Calculations on cubic CdIr2Te4 [Fd-3m, no. 227] with r²SCAN+rVV10 yield a net spin moment of 0.0 μB/atom.
Calculations on hexagonal Mg2InB3 [P-6m2, no. 187] with r²SCAN yield a theoretical density of 4.19 g/cm^3, a cohesive energy of 4.20 eV/atom and a DOS(EF) of 0.257 per eV per atom.
As measured, Ba2BiNbO6 (double perovskite, R-3) has a band gap of 2.8 eV (film, 300 K, UV-vis-NIR absorption). With HSE, we obtain for rhombohedral Ba2BiNbO6 [R-3, no. 148] a calculated band gap of 3.2 eV.
With r²SCAN+rVV10, we obtain for cubic Sc3MgN [Pm-3m, no. 221] a theoretical density of 3.15 g/cm^3, a cohesive energy of 4.78 eV/atom and a DOS(EF) of 0.78 per eV per atom.
With r²SCAN, we obtain for monoclinic CaZr2S4 [C2/m, no. 12] an average volume per atom of 22 Å3/atom.
With r²SCAN+rVV10, for one domain at 0 K, we obtain for zinc blende lithium chloride an absolute value of the piezoelectric charge constant d33 along the c axis of 0.0 pC/N.
With r²SCAN, we obtain for orthorhombic SrMgH4 [Cmc21, no. 36] a ΔHf of -0.5 eV/atom.
With r²SCAN+rVV10, we obtain for monoclinic AuOBr [P21/c, no. 14] an average volume per atom of 20 Å3/atom.
Calculations on rhombohedral K3SbS3 (potassium thioantimonite) [R3m, no. 160] with r²SCAN yield an average volume per atom of 31 Å3/atom.
Calculations on rhombohedral KCu4P2 [R-3m, no. 166] with a learned potential, Reuss's bound at 300 K, on a structure that the potential relaxed and DFT didn't yield a MLFF Reuss bound on the bulk modulus at T = 300 K of 57.2 GPa.
With at 0 K, r²SCAN, we obtain for triclinic RbMoB3O8 [P1, no. 1] a largest clamped electro-optic coefficient of 10.94 pm/V, a maximum n³r (clamped) of 46.3 pm/V and a n³r^S/ε in the optimum orientation (ε ∥ applied field) of 7.81 pm/V.
With r²SCAN, we obtain for BaCuSbTe3 [Pmn21] a ΔHf of -0.8 eV/atom.